Simulation summary

damiaoite (In2Pt)
functional: r2SCAN meta-GGA
volume: 21.9 Å3/atom
measured: volume 21.37 Å³/atom (diffraction)

ceria (CeO2) (space group Fm-3m), +1% uniaxial strain along [111]
functional: SevenNet-0 (machine-learned potential)
volume: 13.6 Å3/atom
measured: unstrained CeO2 (Fm-3m): volume 13.20 Å³/atom (diffraction)

InSn (space group P4/mmm)
functional: PBE+D3(BJ)
volume: 27.0 Å3/atom

RuB2-type osmium diboride
functional: PET-OMAD-S (machine-learned potential)
volume: 9.0 Å3/atom
measured: volume 9.18 Å³/atom (diffraction)

AlBaGeH (space group P3m1), +1.6% uniaxial strain along [0001]
functional: GGA-PBEsol
volume: 20.9 Å3/atom
measured: unstrained AlBaGeH (P3m1): volume 21.32 Å³/atom (300 K, diffraction)

titanium nitride
functional: MEAM (force field)
volume: 9.5 Å3/atom
measured: volume 9.49 Å³/atom (diffraction)

LiGaSe2 (space group I-42d)
functional: DFT-LDA
volume: 22.3 Å3/atom
measured: LiGaSe2 (Pna21): volume 22.98 Å³/atom (diffraction)

gallium phosphide, +1% biaxial strain in the (001) plane
functional: GGA-PBEsol
volume: 20.3 Å3/atom
measured: unstrained GaP (F-43m): volume 20.24 Å³/atom (diffraction)

beryllium (space group P63/mmc)
functional: PET-OMAD-S (machine-learned potential)
volume: 7.8 Å3/atom
measured: volume 8.11 Å³/atom (diffraction)

N2Ti2WZr (space group Amm2)
functional: PET-OMAD-S (machine-learned potential)
volume: 12.8 Å3/atom

HgO2Sr (space group R-3m), -1.5% biaxial strain in the (0001) plane
functional: r2SCAN meta-GGA
volume: 20.0 Å3/atom
measured: unstrained HgO2Sr (P3221): volume 20.14 Å³/atom (diffraction)

zinc-blende GaSb (space group F-43m)
functional: r²SCAN+D4
volume: 28.5 Å3/atom

rock-salt zirconium nitride (space group Fm-3m), at 2.5 GPa
functional: SevenNet-l3i5 (machine-learned potential)
volume: 12.2 Å3/atom
measured: ZrN (Fm-3m) at ambient pressure: volume 11.99 Å³/atom (diffraction)

Pd (space group Fm-3m)
functional: SCAN
volume: 14.8 Å3/atom
measured: volume 14.71 Å³/atom (diffraction)

face-centered cubic lithium
functional: r2SCAN meta-GGA
volume: 20.1 Å3/atom
measured: volume 21.35 Å³/atom (diffraction)

N3Nb2Ti (space group P-6m2)
functional: DFT-LDA
volume: 10.0 Å3/atom

BeMoO4 (space group F-43m)
functional: r2SCAN meta-GGA
volume: 19.7 Å3/atom

CaCd2P2 (space group P-3m1), -1.2% biaxial strain in the (0001) plane
functional: PBE+D4
volume: 21.8 Å3/atom
measured: unstrained CaCd2P2 (P-3m1): volume 22.28 Å³/atom (diffraction)

δ-Al3Ni2
functional: SevenNet-l3i5 (machine-learned potential)
volume: 13.8 Å3/atom

boron nitride (space group P63/mmc)
functional: PET-OMAD-S (machine-learned potential)
volume: 5.3 Å3/atom
measured: BN (F-43m): volume 5.91 Å³/atom (diffraction)

D022 titanium trialuminide
functional: GGA-PBE
volume: 15.9 Å3/atom

ordered K1.75Li0.25S (space group P-43m)
functional: DFT-LDA
volume: 29.2 Å3/atom

CaLi2O4Pb (space group I-42m)
functional: MACE-MPA-0 (machine-learned potential)
volume: 13.0 Å3/atom

AgNi (space group P-3m1)
functional: PET-OMat-S (machine-learned potential)
volume: 14.4 Å3/atom